Compound, Space group, System, Functional, Remark, Result, lab value
tetragonal Hf2SnPbO6, P4/mmm, -, revPBE, -, formation energy -2.46 eV/atom, -
monoclinic ordered NiGe0.25Si0.75, Pm, -, MACE-MPA-0 (machine-learned potential), -, G_H 70.31 GPa; Hill Young's modulus E_H 183.5 GPa, -
cubic NiTi2, Fd-3m, pressurized to 1.5 GPa, AM05, "doubtful: the average over energy may be far from the value at the Fermi level itself, and can even change the other way", density of states within about 0.4 eV of the Fermi energy 1.471 states/eV per atom, -
trigonal bismuth tribromide (BiBr3), P-31m, -, PET-OMAD-S+D3(BJ) (machine-learned potential), -, volume per atom 32.0 Å^3/atom, BiBr3 (C2/m): volume = 36.37 Å³/atom (diffraction)
monoclinic TaSi3C2Ge2, Pm, pressurized to 20 GPa, PBEsol, -, density of states within about 0.2 eV of the Fermi energy 0.226 states/eV per atom, -
cubic Ga4P, P-43m, -, LDA, -, volume per atom 19.3 Å^3/atom, -
trigonal VSSe, P3m1, in the SnSSe lattice, PBE+D3(BJ), -, magnetization M 0.38 Bohr magnetons per atom, -
monoclinic Ga4PAs2Sb, Pm, "-1.5% (100) biaxial strain, out-of-plane dimension fixed", PBEsol, -, average nearest-neighbor distance ⟨d_NN⟩ 2.411 Å; distance from phosphorus to the closest atom in its first coordination shell 2.339 Å; maximum first-shell bond length around phosphorus 2.421 Å, -